Calculated properties

PBE+D3(BJ) run on GaTe, free-standing 2D crystal finished: E_vac − E_VBM = 5.30 eV
DFT-HSE06 run on Ge3N8Si2Sn (space group Pm), neutral N(i), 28-atom cell finished: computed max. energy gap near E_F = 2.515 eV, computed energy separation between the highest filled and lowest empty states = 2.515 eV, total spin moment per cell = 1 μB, maximum spin magnetic moment on a single atom = 0.401 μB
PBE0 run on SnGeS3 (space group P21/c) finished: computed band gap E_g = 2.74 eV; vs measured: band gap 2.23 eV
DFT-PBE run on NaBaP (space group P-62m), (10-10) surface, 13.6 Å film (remark: doubtful: it includes the strain energy of another functional's geometry) finished: surface energy σ = 0.55 J/m2
DFT-r2SCAN run on ordered Hg0.5Zn0.5S (space group P3m1), neutral Hg(Zn), 36-atom cell, from the pure elements finished: formation enthalpy = 1.47 eV
DFT-PBEsol run on In(111) slab (space group Im-3m), 7.7 Å film (remark: doubtful) finished: DOS(E_F) = 0.406 states/eV per atom
HSE06@PBE run on B1 FK finished: computed min. direct gap = 8.443 eV; vs measured: band gap 10.7 eV (rocksalt)
PET-OMAD-S (machine-learned potential) run on D023 Al3Zr, neutral V(Al) (site 3 of 3), 40-atom cell, Al-rich finished: formation enthalpy = 1.56 eV
rev-vdW-DF2 run on HfSnS4 (space group Imma), (110) surface, 7.7 Å film (remark: doubtful: it includes the strain energy of another functional's geometry) finished: surface energy σ = 0.55 J/m2
DFT-PBEsol run on Ga2Hf(001) slab (space group I41/amd), 12.6 Å film finished: vacuum work function = 4.00 eV
DFT (LDA) run on ordered Mg0.5Zn0.5O(010) slab (space group Cm), 8.1 Å film finished: surface energy σ = 1.45 J/m2
DFT-PBEsol run on GaS, As(S) in a sheet, 1 in 18 finished: conduction band minimum below the vacuum level = 5.74 eV
MACE-MPA-0 (machine-learned potential) run on N4NaScZn4 (space group P2/m), neutral V(N) (next to 1 Na, 2 Sc and 4 Zn), 30-atom cell, from the pure elements finished: formation enthalpy = 1.51 eV
DFT-PBE run on AlP, film with its surfaces parallel to the (110) planes, about 8 Å thick, with As for the outermost P finished: E_vac − E_VBM = 5.46 eV
r²SCAN+SOC run on PbPdRuZn (space group P4mm) (remark: doubtful: it includes the strain energy of another functional's geometry) finished: E_form = 0.03 eV atom⁻¹
PBEsol+D3(BJ) run on BiSbSe3 (space group R3m), free-standing 2D crystal, 3 layers (remark: doubtful) finished: E_vac − E_VBM = 5.15 eV
DFT-PBEsol run on GeNi2SiTi2(100) slab (space group Pmn21), 7.3 Å film finished: density of states N(E) averaged over approximately E_F ± 0.2 eV = 1.032 states/eV per atom
PBE+D3(BJ) run on NbS2 (space group R-3m), free-standing 2D crystal, 3 layers finished: mean nearest-neighbor separation = 2.468 Å, thickness between the outermost atoms = 15.02 Å, mean spacing of neighbouring layers = 5.954 Å
SCAN run on SbBr3 (space group C2/m), sheet, 2 layers finished: E_vac − E_VBM = 6.88 eV
SevenNet-l3i5 (machine-learned potential) run on ordered Sc0.875Al0.125N (space group C2/m), neutral V(Sc) (site 1 of 4), 32-atom cell, from the pure elements finished: formation enthalpy = 8.08 eV
DFT-PBE run on Au4BiPb (space group I-4m2), under -0.8% of biaxial strain in the (001) plane finished: lattice parameter a = 5.697 Å, cell length c = 8.147 Å
HSE03 run on ordered Sc0.5Ga0.5N(10-10) slab (space group R-3m), 5.4 Å film (remark: doubtful: the cells may differ in a second way, such as a distortion that only some of them made, so their differences needn't come from the stated change) finished: computed min. direct gap = 1.500 eV
HSEsol run on MoTe2, free-standing 2D crystal (remark: doubtful: this k-mesh is coarse for a metal) finished: vacuum work function = 4.43 eV
DFT-PBEsol run on GeSe2 (space group Fdd2) finished: average volume per atom = 28.9 Å^3/atom
rVV10 run on W2CrMoO12 (space group Cm) finished: E_form = -2.07 eV atom⁻¹
DFT-r2SCAN run on ordered Hf0.5Ti0.5Si(110) slab (space group P21/m), 9.0 Å film finished: vacuum work function = 3.34 eV
PBE+D3 run on chalcopyrite CuInSe2 (space group I-42d), (110) surface, 8.3 Å film (remark: doubtful: it includes the strain energy of another functional's geometry) finished: surface energy σ = 0.55 J/m2
DFT (LDA) run on MoSSe (space group P-3m1), free-standing 2D crystal, 2 layers finished: E_vac − E_VBM = 6.03 eV
DFT-PBE run on SrPbS2O6 (space group Pm) finished: hole effective mass (harmonic mean over directions) = 1.576 m_e, G_VRH = 23.27 GPa, VRH Young's modulus = 60.67 GPa, frequency of the highest optical mode at Γ in the computed cell = 899.2 cm^-1, mixing energy relative to PbSO3 and SrSO3 in the P21/m structure = 0.398 meV/atom, Poisson's ratio (Hill) = 0.303
HSE06@PBE run on InGaS2 (space group P63mc), sheet, 3 layers finished: computed band gap E_g = 1.88 eV
DFT-r2SCAN run on Hf2N6Ta3Zr (space group P3m1) finished: density of states N(E) averaged over approximately E_F ± 0.4 eV = 0.286 states/eV per atom
MACE-MPA-0+D3(BJ) (machine-learned potential) run on Na3As-type Li3P(10-10) slab, 3.6 Å film finished: surface energy σ = 1.37 J/m2